DFT results

Calculations on a neutral Co antisite on the Sn site in SnCo₃Ge₂ (P6/mmm) (36-atom cell, from the pure elements) with r2SCAN yield a ΔEf of 1.63 eV.

Calculations on a slab model of the (001) surface of V₂W₅ (about 14 Å thick ({310} on the underlying cubic axes), with Ta for the outermost W) with HSE06 yield a calculated electronic band gap of 0.00 eV.

Calculations on Sr₈Ag (I4/mmm) with PBEsol yield a volume of 45.7 Å³/atom.

With LAK, we obtain for a neutral Ru-on-Ir antisite in RuIrO4 (Cmmm) (24-atom cell) a density of states N(E) averaged over approximately EF ± 0.4 eV of 0.450 states/eV per atom.

Calculations on FeCo₃Pt₄Ni₆ (Pm) with PBEsol yield an average distance d_avg from Co to the 12 nearest atoms of 2.574 angstrom and an average distance d_avg from Fe to the 12 nearest atoms of 2.581 angstrom.

Calculations on Cr₂AlB₂ (Cmmm) with r2SCAN yield a unit-cell parameter a of 2.909 angstrom, a cell parameter along the b axis of 10.99 angstrom and a unit-cell edge length c of 2.914 angstrom. When it is measured, a = 2.939, b = 11.06, c = 2.971 Å (powder X-ray diffraction, on the paper's own axes).

Calculations on Al substituting for Nb in NbIr (P4/mmm) (25% Al) with r2SCAN yield a unit-cell parameter a of 2.874 angstrom, a unit-cell edge length c of 3.751 angstrom, a mean dopant–neighbour distance over the 12 closest atoms of 2.801 angstrom and a ΔV_atom/V_atom of -2.261 %.

With MACE-MPA-0+D3(BJ) (machine-learned potential), we obtain for Cd-site Au (site 1 of 3) in ordered Cd₀.₇₅Zn₀.₂₅S₀.₂₅Se₀.₇₅ (Pm) (1 in 12) a ΔE_sub of 1.59 eV.

With r2SCAN, we obtain for a neutral N vacancy (site 1 of 3) in In4N3P (Pm) (32-atom cell) an average nearest-neighbor outward relaxation at the defect site of -0.006 angstrom and a max. displacement of host atoms of 0.518 angstrom.

With HSE06+D3(BJ), we obtain for NbOBrI₂ (C2) a calculated widest DOS gap near the Fermi level EF of 1.837 eV and a calculated E_gap (HOMO-LUMO) of 1.837 eV.

Calculations on Sb-site Se in ordered AlAs₀.₅Sb₀.₅ (C2/m) (1 in 18) with PET-OMat-S (machine-learned potential) yield a ΔE_sub of -1.07 eV.

With r2SCAN, we obtain for Hf₄P₃O (Cmmm) a density of states N(E) averaged over approximately EF ± 0.4 eV of 0.482 states/eV per atom.

With LDA, we obtain for Ge-site As (10-fold site) in ordered Hf₀.₂₅Ti₀.₇₅Ge₀.₅Si₁.₅ (C2) (1 in 6) a density of states N(E) averaged over approximately EF ± 0.4 eV of 0.342 states/eV per atom.

With r2SCAN, we obtain for In₂Ga₂Al₃Sb₇ (Imm2) a unit-cell parameter a of 4.434 angstrom, a cell parameter along the b axis of 31.06 angstrom and a unit-cell edge length c of 6.259 angstrom.

Calculations on NbMo₅PtAg (Pmm2) with PBEsol yield a density of states N(E) averaged over approximately EF ± 0.4 eV of 0.988 states/eV per atom.

Calculations on the (100) facet of Nb₃N (Pnma) (5.5 Å film) with HSE06 yield a work function Φ of 3.65 eV.